Calculated properties

| compound | symmetry | case | functional | remark | result | expt. |
|---|---|---|---|---|---|---|
| PbSrGeSe$_4$ | Ama2 | under +3.6% shear between [100] and [010] | rMGGAC | - | onset of strong absorption (10 per μm) 2.786 eV; reflectance at 589 nm 24.00 %; refractive index at 589 nm 2.921; extinction coefficient at 589 nm 0.000; refractive index at 193 nm 2.050; extinction coefficient at 193 nm 1.828 | - |
| calcium gold phosphide Ca$_2$Au$_3$P | R$\bar{3}$m | - | PET-OMat-S (machine-learned potential) | - | bulk modulus 81 GPa | - |
| Sc$_3$Au$_2$Zn$_2$In$_2$ intermetallic | Cm | using the Sc$_3$Au$_2$Al$_2$Zn$_2$ cell parameters | DFT-PBEsol | - | bulk modulus 130 GPa | - |
| C$_{10}$Br$_8$ | P2$_1$/c | - | rVV10 | - | energy of formation 0.06 eV/atom | - |
| Bi$_2$PTe$_3$ | Cm | - | rVV10 | - | volume 33.3 Å³/atom | - |
| MnAl$_2$ intermetallic | P4/mmm | - | SCAN | doubtful: it includes the strain energy of another functional's geometry | energy of formation -0.21 eV/atom | - |
| strontium gold tin selenide SrAu$_2$SnSe$_4$ | I222 | 4 GPa | HLE17 | - | theoretical band gap 0.63 eV | - |
| LaPt intermetallic | P6$_3$/mmc | - | DFT-PBEsol | - | energy of formation -1.05 eV/atom | LaPt (Cmcm): formation enthalpy = -199 kJ/mol, or -1.03 eV/atom (298 K, high temperature calorimetry) |
| SrRuAl2 | Cmcm | - | DFT-HSE06 | - | theoretical band gap 0.00 eV | - |
| VFeIrNi intermetallic | Pmmm | -1% biaxial strain parallel to (001) | DFT-PBEsol | doubtful | lattice constant a 3.556 Å; lattice constant b 3.610 Å; lattice constant c 3.683 Å; density 12.56 g/cm³; mean distance to the nearest neighbour 2.533 Å; shortest distance from V to its first shell of neighbours 2.533 Å | - |
| lithium aluminum oxide LiAlO$_2$ | I$\bar{4}$2d | I$\bar{4}$ configuration | DFT-HSE06 | - | volume 10.1 Å³/atom | LiAlO2 (P41212): volume = 10.43 Å³/atom (345 K, diffraction) |
| Fe$_2$Co$_3$Pt intermetallic | P$\bar{3}$m1 | - | WC | doubtful: it includes the strain energy of another functional's geometry | energy of formation -0.02 eV/atom | - |
| Fe2AgIn3 | P4/mmm | - | optPBE-vdW | - | energy of formation 0.27 eV/atom | - |
| InAlSe2 | I-42d | - | mBJ+SOC | - | mean electron mass 0.41 m_e | - |
| Na4BaAs2 | R-3m | - | SevenNet-0 (machine-learned potential) | - | volume 28.0 Å³/atom | - |
| Zr3Pt2Ni | P21/m | - | DFT-PBEsol | - | volume 17.9 Å³/atom | - |
| CaRhO6Br | P312 | +2.4% biaxial strain in the (0001) plane, other dimensions held | CHGNet 0.3.0 (machine-learned potential) | - | energy relative to the unstrained cell 14.74 meV/atom; mean in-plane stress, positive in tension 6.523 GPa | - |
| In$_2$ZnGeO$_6$ | P$\bar{6}$m2 | - | AM05 | - | theoretical band gap 0.00 eV | - |
| Al$_2$ZnSiN$_4$ | Pm | - | MACE-MPA-0+D3(BJ) (machine-learned potential) | - | energy of formation -1.18 eV/atom | - |
| cadmium titanium nitride CdTiN$_2$ | I$\bar{4}$2d | - | DFT (LDA) | - | energy of formation -0.91 eV/atom | - |
| keatite (SiO2) | P43212 | +0.75% uniaxial strain along [001] | DFT-r2SCAN | doubtful | hole mass (harmonic mean over directions) 3.005 m_e | - |
| H$_3$GaNF$_3$ | Aem2 | +1.5% biaxial strain parallel to (010) | DFT-r2SCAN | - | mean electron mass 0.54 m_e | - |
| SrAs2Se3S | P1 | P1 order with 59% unlike pairs | DFT-r2SCAN | - | volume 29.2 Å³/atom | - |
| ordered Hg$_{0.25}$Zn$_{0.75}$S$_{0.75}$Te$_{0.25}$ | R3m | +0.8% biaxial strain parallel to (0001) | DFT-r2SCAN | - | energy relative to the unstrained cell 0.965 meV/atom; mean in-plane stress, positive in tension 0.895 GPa | - |